DFT results

rhombohedral Al4GaP4As (space group R3m) | HSE03 | computed minimum direct band gap 2.531 eV
orthorhombic Zn3STe2 (space group C222), +1.2% biaxial strain in the (001) plane | MACE-MPA-0 (machine-learned potential) | strain energy 1.402 meV/atom | average of the two in-plane principal stresses (tension taken as positive) 0.709 GPa
monoclinic Sn4Cu9Ag3 (space group Pm), +3% uniaxial strain along [001] | RPBE (remark: doubtful) | density of states within about 0.4 eV of the Fermi energy 0.275 states/eV per atom | strain energy 3.046 meV/atom
BiSbTe3, two-dimensional structure | SCAN | VBM depth below vacuum 5.2 eV
eta2-CuAl, started as P-1 | DFT-PBE | atomic volume 14 Å³ per atom [expt.: volume = 14.03 Å³/atom (diffraction)]
tetragonal AgKO (space group I4/mmm) | HSEsol | computed bandgap 2.9 eV
MnFe2Pt (space group Pmm2), -1.5% uniaxial strain along [010] | DFT (LDA) | density of states within about 0.2 eV of the Fermi energy 0.974 states/eV per atom | spin polarization near the Fermi level -7.75 % | highest spin magnetic moment among all atomic sites 3.173 μ_B
trigonal Mo2S2SeTe (space group P3m1), -2% uniaxial strain along [0001] | PBE+D3(BJ) (remark: without LO-TO splitting) | highest-frequency Γ mode without LO–TO splitting 445 cm^-1
cubic Pt3S4 (space group Fd-3m) | DFT-PBE (remark: doubtful: it includes the strain energy of another functional's geometry) | enthalpy of formation -0.3 eV per atom
rhombohedral AlIn3P2As2 (space group R3m) | DFT-PBE | CBM effective mass 0.03 m_e
tetragonal Sn3CdO4 (space group P4mm) | optB88-vdW | enthalpy of formation -1.3 eV per atom
orthorhombic Ta2O5 (space group Cmmm), +0.8% uniaxial strain along [100] | GLLB-SC (remark: doubtful) | CBM effective mass 0.54 m_e